DFT results

Q: What does HSE06 + spin-orbit coupling give for the Si$_{1-x}$Ge$_x$ (x = 0.96875)–ZnS$_{1-x}$Te$_x$ (x = 0.625) heterointerface grown on In$_{0.125}$Ga$_{0.875}$As(110) (remark: this method failed a lab check: barrier for electrons)?
A: The electron barrier from Si$_{0.03125}$Ge$_{0.96875}$ into ZnS$_{0.375}$Te$_{0.625}$ is 0.449 eV.

Q: What does DFT-r2SCAN give for Mg4 Na1 Re2 Rh18 Y13 Zr2 (space group P4/mmm, tetragonal)?
A: The enthalpy of formation is -0.61 eV per atom.

Task: estimate the DFT-r2SCAN result for Be1 Ta2 (space group I4/mcm, tetragonal).
Answer: volume 14.8 Å^3/atom

Q: What does r2SCAN+rVV10 with HSE06 band edges give for BaSnO$_3$ (110) grown on InP (110)?
A: The hole barrier from BaSnO$_3$ into InP is -2.85 eV and the electron barrier from InP into BaSnO$_3$ is -1.65 eV.

Task: estimate the r2SCAN+rVV10 with HSE06 band edges result for CaO$_2$H$_2$ (0001) grown on Cu$_2$ZnSiS$_4$ (010).
Answer: hole barrier from CaO$_2$H$_2$ into Cu$_2$ZnSiS$_4$ -0.426 eV and electron barrier from Cu$_2$ZnSiS$_4$ into CaO$_2$H$_2$ 3.02 eV

Q: What does DFT-r2SCAN give for Hf2 Os1 Zn1 (space group P2$_1$/m, monoclinic)?
A: The volume is 18.0 Å^3/atom.

Q: What does DFT-r2SCAN give for B3 Ta1 V1 (space group Cmcm, orthorhombic)?
A: The magnetic moment per atom is 0.00 μB/atom.

Task: estimate the r2SCAN+rVV10 result for a LaOF (100)/Bi$_2$O$_2$Se (103) junction.
Answer: ideal work of separation (W$_{sep}$) 0.685 J/m², shortest distance across the interface 2.24 Å and interface dipole -1.13 eV

Q: What does r2SCAN+rVV10 with HSE06 band edges give for monolayer MoS2 on TaS2 (remark: this method failed a lab check: a barrier's change between two contacts, against spectra)?
A: The Φ$_{Bn}$ is 1.72 eV and the Φ$_{Bp}$ is 0.362 eV.

Q: What does DFT-r2SCAN give for N1 Zr1 (space group P6$_3$/mmc, hexagonal)?
A: The bulk modulus K is 258 GPa.
Experimentally, N1 Zr1 (cubic rocksalt, Fm-3m) has a bulk modulus of 249 GPa.

Task: estimate the r2SCAN+rVV10 with HSE06 band edges result for PbTe (100) grown on MgTa$_2$O$_6$ (100).
Answer: hole barrier from PbTe into MgTa$_2$O$_6$ 3.91 eV and electron barrier from MgTa$_2$O$_6$ into PbTe -0.145 eV

Q: What does r2SCAN+rVV10 give for a MgCl$_2$ (0001)/WSe$_2$ (0001) junction?
A: The ideal work of separation (W$_{sep}$) is 0.213 J/m², the shortest distance across the interface is 3.52 Å and the interface dipole is -0.0379 eV.

Task: estimate the r2SCAN+rVV10 result for a CaCrO$_4$ (100)/Pd$_3$P$_2$S$_8$ (0001) junction.
Answer: ideal work of separation (W$_{sep}$) 0.141 J/m², shortest distance across the interface 2.94 Å and interface dipole 0.573 eV

Task: estimate the DFT-r2SCAN result for Ga1 Ti2 (space group I4/mmm, tetragonal).
Answer: enthalpy of formation -0.39 eV per atom
In the lab, Ga1 Ti2 (P63/mmc) shows a formation enthalpy of -117 kJ/mol, or -0.4042 eV/atom (powder, 298 K, direct synthesis calorimetry).

Task: estimate the r2SCAN+rVV10 with HSE06 band edges result for MgO (100) grown on SrAgP (10$\bar{1}$0).
Answer: hole barrier from MgO into SrAgP -3.43 eV and electron barrier from SrAgP into MgO 2.32 eV

Q: What does DFT-r2SCAN give for Hf1 O4 Pb1 (space group P2/c, monoclinic)?
A: The density is 9.57 g/cm3, the formation energy with respect to competing phases is 27 meV atom⁻¹ and the cohesive energy per atom is 5.78 eV per atom.

Q: What does r2SCAN+rVV10 give for a Ru (10$\bar{1}$0)/SrBi$_2$Ta$_2$O$_9$ (110) junction?
A: The shortest distance across the interface is 2.04 Å and the interface dipole is 0.648 eV.

Q: What does HSE06 + spin-orbit coupling give for InAs0.1875P0.8125/In0.875Ga0.125P on InP(001)?
A: The electron barrier from InAs$_{0.1875}$P$_{0.8125}$ into In$_{0.875}$Ga$_{0.125}$P is 0.100 eV, the hole barrier from InAs$_{0.1875}$P$_{0.8125}$ into In$_{0.875}$Ga$_{0.125}$P is 0.0789 eV, the calculated E$_g$(InAs$_{0.1875}$P$_{0.8125}$) is 1.17 eV and the calculated E$_g$(In$_{0.875}$Ga$_{0.125}$P) is 1.35 eV.

Q: What does DFT-PBEsol give for Ba9 O10 Sn1 (space group P2$_1$, monoclinic)?
A: The density is 6.14 g/cm3 and the formation energy with respect to competing phases is 24 meV atom⁻¹.

Task: estimate the HSE06 with r2SCAN's spin-orbit shift result for monolayer MoS$_2$ stacked on monolayer PtSTe.
Answer: calculated E$_g$(PtSTe) 1.23 eV and calculated E$_g$(MoS$_2$) 2.07 eV

Task: estimate the HSE06 + spin-orbit coupling result for the In$_{0.4375}$Ga$_{0.5625}$As$_{0.9375}$Sb$_{0.0625}$–Al$_{0.625}$Ga$_{0.375}$As$_{0.5}$Sb$_{0.5}$ heterointerface grown on InP(001).
Answer: electron barrier from In$_{0.4375}$Ga$_{0.5625}$As$_{0.9375}$Sb$_{0.0625}$ into Al$_{0.625}$Ga$_{0.375}$As$_{0.5}$Sb$_{0.5}$ 1.03 eV, hole barrier from In$_{0.4375}$Ga$_{0.5625}$As$_{0.9375}$Sb$_{0.0625}$ into Al$_{0.625}$Ga$_{0.375}$As$_{0.5}$Sb$_{0.5}$ -0.00876 eV, calculated E$_g$(In$_{0.4375}$Ga$_{0.5625}$As$_{0.9375}$Sb$_{0.0625}$) 0.539 eV and calculated E$_g$(Al$_{0.625}$Ga$_{0.375}$As$_{0.5}$Sb$_{0.5}$) 1.56 eV

Task: estimate the DFT-r2SCAN result for the B1 Ba1 Cs1 F4 H4 O4 Zn1(310) surface (space group I$\bar{4}$, tetragonal) (remark: perhaps lowered by a distortion).
Answer: surface energy per unit area 0.34 J/m²

Task: estimate the r2SCAN, harmonic result for In3 Sn1 Te4 Zr4 (space group P$\bar{4}$2m, tetragonal).
Answer: r2SCAN frequency of the lowest optical mode at Γ (negative values denote imaginary frequencies) 57 cm-1, highest Γ-point phonon frequency without LO-TO splitting (r2SCAN) 207 cm-1, lowest wavenumber of the cell-doubling phonons calculated with r2SCAN (negative if imaginary) 43 cm-1, max. imag. phonon freq. (r2SCAN, listed as negative, 0 if none) 0 cm-1, max. phonon freq. (r2SCAN) 207 cm-1 and mean phonon wavenumber at the r²SCAN level 129 cm-1

Task: estimate the r2SCAN+rVV10 result for a fcc Co (111)/K$_2$Te (111) junction.
Answer: shortest distance across the interface 2.56 Å and interface dipole 3.89 eV

Q: What does DFT-r2SCAN give for Cr3Si (space group Pm-3n)?
A: The bulk modulus K is 147 GPa.

Q: What does HSE06 + spin-orbit coupling give for the In$_{0.5625}$Al$_{0.0625}$Ga$_{0.375}$As–In$_{0.5}$Al$_{0.5}$As$_{0.0625}$P$_{0.9375}$ heterointerface grown on InP(001)?
A: The electron barrier from In$_{0.5625}$Al$_{0.0625}$Ga$_{0.375}$As into In$_{0.5}$Al$_{0.5}$As$_{0.0625}$P$_{0.9375}$ is 0.612 eV, the hole barrier from In$_{0.5625}$Al$_{0.0625}$Ga$_{0.375}$As into In$_{0.5}$Al$_{0.5}$As$_{0.0625}$P$_{0.9375}$ is 0.493 eV, the calculated E$_g$(In$_{0.5625}$Al$_{0.0625}$Ga$_{0.375}$As) is 0.691 eV and the calculated E$_g$(In$_{0.5}$Al$_{0.5}$As$_{0.0625}$P$_{0.9375}$) is 1.80 eV.

Q: What does r2SCAN+rVV10 give for a MgO$_2$H$_2$ (0001)/RbLaO$_2$ (0001) junction?
A: The ideal work of separation (W$_{sep}$) is 0.180 J/m², the shortest distance across the interface is 2.46 Å and the interface dipole is -0.529 eV.

Q: What does r2SCAN+rVV10 give for a MgCl$_2$ (0001)/La$_2$O$_2$S (01$\bar{1}$1) junction, fit 3?
A: The ideal work of separation (W$_{sep}$) is 0.242 J/m², the shortest distance across the interface is 3.20 Å and the interface dipole is -0.111 eV.

Q: What does r2SCAN+rVV10 with HSE06 band edges give for a film of Al (111) on Mg$_2$SiO$_4$ (010) (remark: this method failed a lab check: a barrier's change between two metals on one substrate)?
A: The Φ$_{Bn}$ is 1.79 eV and the Φ$_{Bp}$ is 4.99 eV.

Task: estimate the r2SCAN+rVV10 with HSE06 band edges result for SrHfO$_3$ (010) grown on Pb$_2$ZrTiO$_6$ (110) [perovskite (100)].
Answer: hole barrier from SrHfO$_3$ into Pb$_2$ZrTiO$_6$ -0.992 eV

Q: What does DFT-r2SCAN give for B2 Dy1 Tc1 (space group Pnma, orthorhombic)?
A: The volume is 12.6 Å^3/atom.

Task: estimate the DFT-r2SCAN result for diamond (C).
Answer: modulus of rigidity 548 GPa and Young's modulus (Y) 1171 GPa
Measurements on C (Fd-3m) find a shear modulus of 532.6 GPa (diamond, single crystal, GHz-ultrasonic interferometry) and a Young's modulus of 1000 GPa (diamond, type IIa).